compound	space group	case	experiment	method	remark	result
MoMnGaC	P-3m1	-	-	LDA	-	average DOS within approximately ±0.2 eV of the Fermi level 0.419 states/eV per atom; spin polarization near the Fermi level -38.74 %; maximum site-projected spin moment 2.413 μB
In3Al2P5	C2/m	(010) surface, 5.6 Å film	In3Al2P5 (alloy, P63mc): band gap = 2.23 eV (nanostructure, 300 K, photoluminescence)	HSE12+SOC	-	computed bandgap energy 0.00 eV
Sn2Co	I4/mcm	substitutional aluminum impurity at the cobalt site (Al(Co)), substitution level 1/8	-	HSE	doubtful: it includes the strain energy of another functional's geometry	energy of substitution 0.11 eV
Ag2Ba2S2Se	C2/m	-	-	PBEsol+D3(BJ)	doubtful	hole effective mass (harmonic mean over directions) 0.582 mₑ
InSc2Mg(110) surface	Pmmm	10.3 Å thick film	-	SG4	-	electron work function 3.80 eV
Al5NiFe4	P4/mmm	substitutional platinum impurity at the nickel site (Pt(Ni)), substitution level 1/4	-	GGA-PBEsol	-	lattice parameter along the a axis 2.865 Å; c 14.21 Å; ⟨dNN⟩ (dopant site, 8-fold coordination) 2.562 Å; atomic volume change ΔΩ/Ω0 1.152 %
GaCdNO	Pca2_1	-	-	SOGGA	-	CBM effective mass 0.11 mₑ
L10 HgPt(110) surface	-	8.4 Å thick film	-	HSE	-	average DOS within approximately ±0.2 eV of the Fermi level 0.233 states/eV per atom
Ru2ZrSi2	I4/mmm	neutral ruthenium vacancy defect (Vac(Ru)), 25-site supercell	-	HSE	-	average DOS within approximately ±0.4 eV of the Fermi level 0.308 states/eV per atom
NiPt4Co3	I4/mmm	-	-	MACE-MPA-0 (machine-learned potential)	without LO-TO splitting	ω_max(Γ) 223 cm^-1
In2GaSe2S	P3m1	neutral S-on-Ga antisite (site 1 of 2), 36-atom cell, from the pure elements	-	r2SCAN+D3(BJ)	-	E_form 2.45 eV
ScSbTe(100) surface	Pnma	15.0 Å thick film	-	GGA-PBEsol	-	electron work function 4.72 eV